Calculated properties

Calculations on the point defect Al_Zn in Zn2AgZr [Fm-3m] (1-in-16 replacement) with BLYP (remark: doubtful: it includes the strain energy of another functional's geometry) yield a substitution energy of -0.08 eV.

Calculations on Ba4SbTe2Br [I4/mmm] with HISS yield a calculated smallest direct gap of 1.382 eV and a hole mass (harmonic mean over directions) of 0.423 m_e.

With r²SCAN, we obtain for the point defect N_B (7-fold site) in NiB4 [R-3m] (1-in-52 replacement) a lattice constant a of 2.889 Å, a lattice constant c of 15.17 Å and a change in volume per atom of 0.524 %.

Calculations on NbTeBr3 [P2/c] with rVV10 yield a calculated widest gap near the Fermi level of 0.526 eV and a calculated gap between filled and empty levels of 0.526 eV.

With MACE-MPA-0 (machine-learned potential), we obtain for MoO2(110) surface [Fm-3m] (8.7 Å thick) a surface energy of 1.18 J/m2.

With r²SCAN, we obtain for the (100) surface of MnAl [Pmma] (21.3 Å film) (remark: doubtful) a work function of 4.63 eV.

With r²SCAN+rVV10, we obtain for the point defect Ti_W^0 in NbW2TiSe8 [P-6m2] (36-atom supercell) a mean outward shift of the defect site's first shell of neighbours of 0.017 Å and a largest shift of a host atom of 0.029 Å.

With HSE, we obtain for Ge substituting for P (next to 2 Al and 2 Ga) in GaAl3P2Sb2 [Cm] (1 in 12) (remark: doubtful: it includes the strain energy of another functional's geometry) a substitution energy of 1.83 eV.

With r²SCAN+SOC, we obtain for TaHfB4(11-20) surface [P6/mmm] (7.8 Å thick) a density of states within about 0.2 eV of the Fermi level of 0.199 states/eV per atom.

Calculations on a film, in (10-10) orientation, of Zn2Ni2Ge (~14 Å thick, indexed on the ordered crystal's axes, outermost Ni replaced by Pt) with r²SCAN yield a work function of 4.74 eV.

Calculations on an ultrathin sheet of Ti2PS2 [R-3m] (1-layer slab) with r²SCAN+D3(BJ) yield a formation energy of -1.39 eV/atom.

With HSE, we obtain for the point defect Zr_Y in NiZnYGe2 [I-4m2] (1-in-5 replacement) a density of states within about 0.4 eV of the Fermi level of 0.182 states/eV per atom.

Calculations on BaIrO3 [C2/c] with HSE (remark: doubtful: it includes the strain energy of another functional's geometry) yield a formation energy of -1.56 eV/atom.

Calculations on the point defect V_Te^0 (site 2 of 4) in Cd6MgSe3Te4 [R3m] (vs. pure elements, 42 atoms/cell) with GGA-PBEsol yield a formation energy of 2.47 eV.

Calculations on a neutral I interstitial in Ca2AgO6I [R3] (30-atom cell, from the pure elements) with r²SCAN yield a formation energy of 3.36 eV.

With BEEF-vdW, we obtain for Sn substituting for Al (site 4 of 4) in CaMg3Al8 [P3m1] (1 in 24) (remark: doubtful: it includes the strain energy of another functional's geometry) a substitution energy of 0.43 eV.

Calculations on Zr4Mg3(0001) surface [P63/m] (12.4 Å thick) with r²SCAN yield a work function of 4.04 eV.

Calculations on the point defect V_Co^0 in CoMnGe [P31m] (vs. pure elements, 27 atoms/cell) with GGA-PBEsol yield a formation energy of 0.78 eV.

With DFT-LDA, we obtain for D03 GaFe3 [Fm-3m] a density of states within about 0.4 eV of the Fermi level of 1.049 states/eV per atom, a spin polarisation near the Fermi level of -12.98 % and a largest spin moment on one atom of 2.348 μB. When GaFe3 (Fm-3m) is measured, the ordered moment is 1.7 μB (for Fe).

Calculations on a neutral U-on-Fe antisite (site 1 of 2) in UFe8Al4 [C2/m] (26-atom cell) with DFT-LDA (remark: doubtful) yield a density of states within about 0.4 eV of the Fermi level of 1.267 states/eV per atom, a spin polarisation near the Fermi level of -22.70 %, a net spin moment of the cell of 12.55 μB and a largest spin moment on one atom of 1.792 μB.

Calculations on AgYOSe(11-20) surface [R-3m] (7.9 Å thick) with r²SCAN yield an electron affinity of 3.79 eV.

Calculations on an ultrathin sheet of Mo2TiS3Se3 [Cm] (2 monolayers) with rMS-RPBEl (remark: doubtful) yield an ionization energy of 5.73 eV.

With evGW@r²SCAN, we obtain for K2NaInAs2 [C2/c] a calculated widest gap near the Fermi level of 1.161 eV and a calculated gap between filled and empty levels of 1.161 eV.

Calculations on TaS3 [P21/m] with rev-vdW-DF2 yield a formation energy of -0.99 eV/atom.

With PBEsol+U, we obtain for PuOF [P4/nmm] a largest spin moment on one atom of 4.381 μB.

With r²SCAN, we obtain for the point defect V_Ta^0 (site 2 of 2) in MoWTa2N4 [P3m1] (vs. pure elements, 32 atoms/cell) a formation energy of 0.67 eV.

With r²SCAN, we obtain for the point defect Ag_i^0 in BiAgOSe [P4/nmm] (vs. pure elements, 32 atoms/cell) a formation energy of 2.06 eV.

With DFT-LDA, we obtain for AgBO2(110) surface [I-42d] (8.2 Å thick) an ionization energy of 6.05 eV.

With r²SCAN+rVV10, we obtain for V4NiPd2 [Cmmm] a density of states within about 0.4 eV of the Fermi level of 1.049 states/eV per atom and an energy of mixing from V4Ni3 and V4Pd3 in the P6/mmm structure of 3.27 meV/atom.

With r²SCAN, we obtain for P substituting for S (site 4 of 7) in CdZn6S7 [R3m] (1 in 21) a calculated widest gap near the Fermi level of 1.980 eV and a calculated gap between filled and empty levels of 0.000 eV.

Calculations on the point defect Gd_Nb in NbO [Pm-3m] (1-in-12 replacement) with HSE yield a density of states within about 0.4 eV of the Fermi level of 0.205 states/eV per atom, a spin polarisation near the Fermi level of 1.74 %, a net spin moment of the cell of 7.093 μB and a largest spin moment on one atom of 6.865 μB.

Calculations on Cu6Pt(10-11) surface [R-3m] (6.9 Å thick) with r²SCAN yield a mean distance to the nearest neighbour of 2.385 Å, a distance between the film's outermost nuclei of 5.841 Å and a shortest distance between two atoms of 2.332 Å.